Computed values

GaAl5N6 (P31m) was studied in SevenNet-l3i5 (machine-learned potential), where its mean atomic volume equals 11 Å³ per atom.
As measured, ZnCl2 (P21/c) has a volume of 25.10 Å³/atom (diffraction). Within r²SCAN+D3(BJ)-ATM, ZnCl2 (R-3m) is found to have a mean atomic volume of 21 Å³ per atom.
Within r2SCAN, MgPd6Au (P4/mmm) is found to have a mean atomic volume of 15 Å³ per atom.
Within PBE, InGa2N3 (I-4m2) (-1% axial strain in the [001] direction) is found to have a mean atomic volume of 13 Å³ per atom.
Within PET-OMat-S (machine-learned potential), CdFeOS (R3m) (remark: doubtful: it relaxed to a cell whose proportions differ from the given one's by over 8%) is found to have a mean atomic volume of 15 Å³ per atom.
chalcopyrite LiGaTe2 was studied in r2SCAN, where its mean atomic volume equals 30 Å³ per atom.
Within MACE-MPA-0 (machine-learned potential), In2Al3AsSb4 (Imm2) is found to have a mean atomic volume of 31 Å³ per atom.
Mo2SSeTe2 (Cm) was studied in rVV10, where its mean atomic volume equals 23 Å³ per atom.
Measurements on ZnTe (F-43m) find a volume of 28.22 Å³/atom (diffraction). zinc-blende ZnTe was studied in PBE+D3(BJ), where its mean atomic volume equals 28 Å³ per atom.
Within PBE, Mo3Cr3Ge2 (R32) is found to have a mean atomic volume of 14 Å³ per atom.
Within PBE+rVV10L, Fe6PtNi (P4/mmm) is found to have a mean atomic volume of 12 Å³ per atom.
Within LDA, FeBN2 (P-3m1) (at p = 2 GPa) is found to have a mean atomic volume of 9 Å³ per atom.